| Crystal | Symmetry | Case | experiment | Method | Calculated smallest valence-to-conduction band gap at the same k-point [eV] |
|---|---|---|---|---|---|
| In2AlN3 | Cmc21 | at 20 GPa | - | HSE06@PBE | 1.935 |
| ScNbO4 | Cmmm | - | ScNbO4 (monoclinic wolframite-type, P2/c): band gap = 4.8 eV (powder, UV-vis diffuse reflectance) | DFT (PBEsol) | 2.227 |